Simulation summary

At the OFR2 level, substitutional Ru on the Si site (Ru(Si)) in 1T-SiTe2 (1-in-9 replacement) (remark: doubtful: it includes the strain energy of another functional's geometry) shows a substitution energy of -1.08 eV. According to HSE06, Al substituting for Ge in MnGeN2 (space group Pna21) (1 in 8) (remark: doubtful) has a net spin moment of the cell of 0.000 μB and a largest spin moment on one atom of 4.371 μB. According to OFR2, Eu (space group P63/mmc) has a density of states within about 0.2 eV of the Fermi level of 2.314 states/eV per atom, a mean Fermi velocity of 1.962 10⁵ m/s, a spin polarisation near the Fermi level of 48.09 % and a largest spin moment on one atom of 6.507 μB. In the lab, Eu (bcc, Im-3m) shows an ordered moment of 5.9 μB (for Eu, neutron diffraction). According to PET-MAD-S 1.6 (machine-learned potential), a (001)-oriented Ta4SiSe8 surface (space group F-43m, cubic) (5.2-Å-thick slab) has a surface energy of 0.25 J/m2. According to HSE06, a neutral Cu interstitial defect (Cu(i)) in Mn2GeI6 (space group P-31m, trigonal) (27-atom cell, chemical potentials of the pure elements) (remark: not the ground state; doubtful: it includes the strain energy of another functional's geometry) has a formation energy of 2.22 eV. At the PBEsol level, substitutional N on the O site (N(O)) (site 2 of 3) in Ni3V2O8 (space group Cmce, orthorhombic) (1-in-16 replacement) shows a net spin moment of the cell of 11 μB and a largest spin moment on one atom of 1.466 μB. At the LDA level, Ti3InN (space group C2/m, monoclinic) shows a density of states within about 0.4 eV of the Fermi level of 0.718 states/eV per atom. According to PBEsol, Pd6InSn7 (space group Cm, monoclinic) has a density of states within about 0.4 eV of the Fermi level of 0.365 states/eV per atom and an energy of mixing from Pd3In4 and Pd3Sn4 in the C2/m structure of -9.848 meV/atom. At the PBEsol level, substitutional Pt on the Cu site (Pt(Cu)) in wurtzite-stannite MgCu2SiS4 (dopant: Pt, 6.25%) shows a calculated widest gap near the Fermi level of 1.498 eV and a calculated gap between filled and empty levels of 0.086 eV. Experimentally, undoped MgCu2SiS4 (Pmn21) has a band gap of 3.2 eV (powder, UV/Vis/NIR diffuse reflectance). According to HSE06, a (10-10)-oriented LaAg3In2 surface (space group P6_3/mmc, hexagonal) (12.4-Å-thick slab) (remark: doubtful) has a density of states within about 0.2 eV of the Fermi level of 0.376 states/eV per atom. At the PBEsol level, substitutional Bi on the Mo site (Bi(Mo)) (11-fold site) in MoAl4 (space group Cm, monoclinic) (1-in-6 replacement) shows a substitution energy of 3.54 eV. According to PBEsol, Mo substituting for Ta in TiTaIr2 (space group P4/mmm) (1 in 8) has a density of states within about 0.4 eV of the Fermi level of 0.705 states/eV per atom. At the PBEsol level, InAl6Sb7 (space group R3m, rhombohedral) shows an elastic constant C13 of 28.40 GPa, an elastic constant C33 of 99.64 GPa, an elastic constant C44 of 24.41 GPa, a Poisson's ratio (Hill average) of 0.274 and a Vickers hardness (empirical estimate) of 4.176 GPa. According to r²SCAN, InGa2BP4 (space group Amm2, orthorhombic) has a shear modulus (Hill average) of 53.23 GPa, a Young's modulus (Hill average) of 132.8 GPa, a Poisson's ratio (Hill average) of 0.247, a Vickers hardness (empirical estimate) of 8.037 GPa, a longitudinal speed of sound in a polycrystal of 6.159 km/s and a transverse speed of sound in a polycrystal of 3.569 km/s. According to HSE12, a (110)-oriented slab of LaNi3Zn2 (thickness ≈ 12 Å, indices referred to the ordered cell, Cu substituted for the outermost Ni) has a calculated band gap of 0.00 eV. At the LAK level, a (111)-oriented Cs2PoI6 surface (space group Fm-3m, cubic) (20.3-Å-thick slab) (remark: doubtful: it includes the strain energy of another functional's geometry) shows a surface energy of 0.09 J/m2. At the BLYP level, YZr3Al8 (space group R3m, rhombohedral) shows a density of states within about 0.4 eV of the Fermi level of 0.418 states/eV per atom. According to r²SCAN, a sheet of GaSF (space group Pnnm) (2 layers) has a mean electron effective mass of 0.34 m_e. At the revTPSS level, a (010)-oriented ordered Mg0.5Cd0.5S surface (space group Cm, monoclinic) (10.2-Å-thick slab) shows an ionization energy of 6.20 eV. At the PBEsol+DMFT level, MoRh2Co (space group Amm2, orthorhombic) shows a largest lasting moment of a d shell in the paramagnet of 0.473 μB, a largest instantaneous moment of a d shell of 1.796 μB and a mass enhancement of the quasiparticles of 1.508. At the r2SCAN+SOC level, a (110)-oriented MgIr2In surface (space group Fm-3m, cubic) (11.1-Å-thick slab) shows a calculated band gap of 0.00 eV. According to r2SCAN+rVV10+SOC, a (110)-oriented Cs2RbGaF6 surface (space group Fm-3m, cubic) (12.9-Å-thick slab) has an ionization energy of 7.24 eV. According to HSE06, substitutional Bi on the S site (Bi(S)) in stannite Cu2ZnSnS4 (1-in-16 replacement) (remark: doubtful: it includes the strain energy of another functional's geometry) has a substitution energy of 2.51 eV. At the HSE06 level, a (010)-oriented SrZnSn2 surface (space group P2_1/m, monoclinic) (6.8-Å-thick slab) (remark: doubtful: it includes the strain energy of another functional's geometry) shows a surface energy of 0.63 J/m2. At the HSE06@PBE level, a 2D slab of orthorhombic Sb2Se3 (2-layer) shows a calculated smallest direct gap of 1.375 eV. As measured, bulk Sb2Se3 (orthorhombic, Pnma) has a smallest direct gap of 1.17 eV (298 K). According to r²SCAN, a (11-20)-oriented CsCdTlCl6 surface (space group P312, trigonal) (10.2-Å-thick slab) has an electron affinity of 5.17 eV. According to HSE06, Ca substituting for V in B2 VRu (space group Pm-3m) (6.25% Ca) has a density of states within about 0.4 eV of the Fermi level of 0.855 states/eV per atom. According to r2SCAN+D3(BJ)-ATM, neutral antisite Pd on the Ge sublattice (Pd(Ge)) in La3PdSn3Ge2 (space group P31m, trigonal) (27-atom cell, chemical potentials of the pure elements) has a formation energy of -0.76 eV. According to HSE06, a (010)-oriented Hf2Se3 surface (space group C2/c, monoclinic) (22.3-Å-thick slab) (remark: doubtful: it includes the strain energy of another functional's geometry) has a surface energy of 0.59 J/m2. According to TM, a (100)-oriented K2MnI5 surface (space group I4mm, tetragonal) (4.2-Å-thick slab) has an electron affinity of 5.17 eV. According to PBEsol, a (101)-oriented FeIn2Se4 surface (space group I-42m, tetragonal) (10.3-Å-thick slab) has a work function of 4.84 eV. At the PBEsol level, a (110)-oriented InGaAlP3 surface (space group Cmc2_1, orthorhombic) (11.6-Å-thick slab) shows a surface energy of 0.74 J/m2.